{"formula": "SnSi2C3", "sg": "P3m1", "xc": "PET-OMAD-S+D3(BJ) (machine-learned potential)", "bulk modulus B0 [GPa]": 185}
{"formula": "SiO2", "sg": "P6222", "xc": "HSE06@PBE", "calculated band gap [eV]": 7.45, "lab value": "SiO2 (phase not stated): band gap 9.0 eV (300 K)"}
{"formula": "PbSi5Ge6", "sg": "P3m1", "xc": "PET-OMat-S (machine-learned potential)", "E_f [eV/atom]": 0.11}
{"formula": "AgAuSn8", "sg": "C222", "xc": "r2SCAN", "E_f [eV/atom]": 0.09}
{"formula": "ordered Ge0.2Si0.8C", "sg": "R3m", "case": "pressurized to 2.5 GPa", "xc": "PBEsol", "volumetric strain [%]": -1.626}
{"formula": "Pb2SnTiO6", "sg": "Fm-3m", "xc": "PBE", "E_f [eV/atom]": -1.83}
{"formula": "Mn2BiI", "sg": "P3m1", "xc": "PBE", "calculated band gap [eV]": 0.41}
{"formula": "perovskite KZnF3", "case": "uniaxial ε_[001] = -2.25%, ε⊥ = 0", "xc": "r2SCAN", "strain energy per atom [meV per atom]": 3.932, "uniaxial normal stress (compression negative) [GPa]": -3.914}
{"formula": "HfZr4C2O3", "sg": "R-3m", "xc": "PBEsol", "E_f [eV/atom]": -2.07}
{"formula": "ordered ZnSn0.5Ge0.5O3", "sg": "C2/m", "case": "uniaxially strained by +1% along [001]", "xc": "PBEsol", "remark": "doubtful", "hole effective mass (harmonic mean over directions) [m0]": 1.432}
{"formula": "alpha-Ti", "sg": "P63/mmc", "case": "+2.4% biaxial strain parallel to (0001)", "xc": "GFN1-xTB (tight binding)", "remark": "without LO-TO splitting", "highest-frequency Γ mode without LO–TO splitting [1/cm]": 305}
{"formula": "SrS2", "sg": "I4/mcm", "xc": "WC", "calculated min. direct gap [eV]": 1.877}
{"formula": "RuNiSi4", "sg": "R-3m", "xc": "r2SCAN", "remark": "doubtful: it includes the strain energy of another functional's geometry", "E_f [eV/atom]": -0.33}
{"formula": "ordered Mg0.75Zn0.25O", "sg": "P3m1", "xc": "PBE", "elastic constant C33 [GPa]": 198.6, "elastic constant C44 [GPa]": 42.74, "Hill-averaged Poisson ratio": 0.326, "longitudinal acoustic velocity (polycrystalline average) [km/s]": 7.287, "S-wave velocity of the polycrystalline material [km/s]": 3.701, "Debye temperature from elastic constants [K]": 535.8}
{"formula": "CsCu2Cl3", "sg": "Cmcm", "xc": "HSEsol", "calculated min. direct gap [eV]": 3.581, "lab value": "CsCu2Cl3 (Cmcm): optical gap 4.33 eV (film, 90 K, optical absorption)"}
{"formula": "HfZr5N6", "sg": "C2/m", "case": "+1% uniaxial strain along [001]", "xc": "PET-MAD-S 1.6 (machine-learned potential)", "atomic volume [Å^3/atom]": 12.1}